CoNiSi$_2$ in Pmc2$_1$, orthorhombic ((010) plane strained biaxially by +1.5%) was studied in PBEsol, where its density of states within about 0.2 eV of the Fermi level equals 0.363 states/eV per atom.

Within GLLB-SC, Rb$_2$S in P6$_3$/mmc, hexagonal (lattice fixed to that of K$_2$S) is found to have a calculated band gap of 5.98 eV.

Within PBEsol, layered perovskite KLaTiO$_4$ (P = 7.5 GPa) is found to have a volume of 13.1 Å³ per atom. Experimentally, KLaTiO4 (P4/nmm) at ambient pressure has a volume of 14.20 Å³/atom (298 K, diffraction).

K$_2$NiSn$_2$O$_6$ in C222$_1$, orthorhombic was studied in PBE+U, where its largest spin moment on one atom equals 1.780 μB.

smithsonite (ZnCO$_3$) in R$\bar{3}$c, rhombohedral ((10$\bar{1}$0) plane strained biaxially by -3%) was studied in mBJ, where its hole mass (harmonic mean over directions) equals 1.843 m_e.

Within LDA, SnSSe in Cc (+1.6% uniaxial strain along [010], other dimensions held) is found to have a calculated band gap of 1.37 eV. In experiments on SnSSe (alloy, P-3m1), the band gap is 1.59 eV (nanostructure, diffuse reflectance).

Within LDA, a sheet of GaP is found to have a calculated band gap of 1.52 eV.

A sheet of HfZrSe4 (+1.2% uniaxial strain in its plane, at right angles to a shortest lattice vector) was studied in PBE, where its electron affinity equals 5.06 eV.

Within vdW-DF-cx, CsAu$_3$O$_2$ in P$\bar{3}$m1, trigonal ((10$\bar{1}$0) plane strained biaxially by -0.75%) (remark: doubtful: it relaxed to a cell whose proportions differ from the given one's by over 8%) is found to have a volume of 21.9 Å³ per atom.

ordered GaP$_{0.5}$As$_{0.5}$ in P$\bar{4}$m2, tetragonal (+1.5% shear, axes [110] and [001]) was studied in PBE (remark: doubtful), where its static permittivity equals 15.1.

Within LAK, ordered LuRuGe$_{0.5}$Si$_{0.5}$ in Pmn2$_1$, orthorhombic is found to have a density of states within about 0.4 eV of the Fermi level of 0.606 states/eV per atom.

Within r2SCAN, Pb$_3$Sn$_2$S$_5$ in C2/m, monoclinic (+1.12% shear, axes [100] and [010]) (remark: doubtful: the cells may differ in a second way, such as a distortion that only some of them made, so their differences needn't come from the stated change) is found to have a shortest distance from Sn to its first shell of neighbours of 2.631 Å.

sinoite (Si$_2$N$_2$O) (P = 20 GPa) was studied in LDA, where its calculated smallest direct gap equals 6.040 eV.

Within HSE06@PBE, AlB$_2$N$_3$ in Amm2, orthorhombic (P = 2 GPa) is found to have a calculated smallest direct gap of 3.809 eV.

LaY2LuO6 in P3m1 was studied in PBE, where its volume equals 14.3 Å³ per atom.

Within PET-OMat-S+D3(BJ) (machine-learned potential), ordered Zr$_{0.5}$Ti$_{0.5}$O$_2$ in Pmn2$_1$, orthorhombic ((010) plane strained biaxially by +0.8%) is found to have an energy relative to the unstrained cell of 1.352 meV/atom and a mean in-plane stress, positive in tension of 1.367 GPa.

GeSb$_2$S$_4$ in I$\bar{4}$m2, tetragonal was studied in optB88-vdW, where its calculated band gap equals 0.00 eV.

Sn$_2$PbSi in Pmm2, orthorhombic was studied in PW91, where its energy of formation equals 0.23 eV per atom.

Within LDA, BiTiO$_3$ in R3m, rhombohedral (remark: doubtful: it includes the strain energy of another functional's geometry) is found to have an energy of formation of -2.49 eV per atom.

CsCrW$_2$O$_8$ in Pccm, orthorhombic was studied in PBE+U, where its energy of formation equals -2.08 eV per atom.

Within PBEsol, VGeSi in Fdd2 (on the lattice of MoGeSi) is found to have a density of states within about 0.2 eV of the Fermi level of 0.638 states/eV per atom.

Within PBE, LiCaGaAs$_2$ in P3m1, trigonal ((0001) plane strained biaxially by -3.6%) is found to have a volume of 20.8 Å³ per atom.

Within PBEsol, NiAl7 in P-6m2 (+2.25% biaxial strain in the (0001) plane) is found to have a strain normal to the (0001) plane of -1.322 %.

Within PBEsol, InAl$_2$ in I4/mmm, tetragonal (P = 4 GPa) is found to have a density of states within about 0.2 eV of the Fermi level of 0.424 states/eV per atom.

hcp Cu ((0001) plane strained biaxially by -1.6%) was studied in SevenNet-0 (machine-learned potential), where its volume equals 11.6 Å³ per atom. Experiment gives unstrained Cu (Fm-3m) a volume of 11.81 Å³/atom (diffraction).

Within optB88-vdW, tetragonal SnO is found to have a bulk modulus of 38 GPa. In the lab, it shows a bulk modulus of 35 GPa.

Within LDA, half-Heusler TiCoSb in F-43m (+2.4% uniaxial strain along [110]) is found to have a volume of 16.3 Å³ per atom.

Within PET-OMat-S (machine-learned potential), gray As in R-3m is found to have an elastic constant C44 of 43.09 GPa and a highest zone-centre vibration of the computed cell of 246.8 cm⁻¹. Experimentally, As (R-3m) has a C44 of 22.57 GPa (295 K, quoted from Pace et al.).

Li$_2$HgSn in F$\bar{4}$3m, cubic was studied in PBEsol (remark: without LO-TO splitting), where its top optical phonon equals 287 cm⁻¹.

zincblende GaAs in F$\bar{4}$3m, cubic (P = 4 GPa) was studied in PBE (remark: doubtful), where its static permittivity equals 16.4. Measurements on GaAs (F-43m) at ambient pressure find a static permittivity of 12.9 (at 10 GHz).

Within PBEsol, ordered Hf$_{0.25}$Ti$_{0.75}$O$_2$ in Cm, monoclinic is found to have a shortest distance from O to its first shell of neighbours of 1.741 Å and a longest distance from O to its first shell of neighbours of 2.298 Å.

ordered AlIn$_{0.5}$Ga$_{0.5}$O$_3$ in P$\bar{6}$m2, hexagonal was studied in PBEsol, where its energy of formation equals -2.07 eV per atom.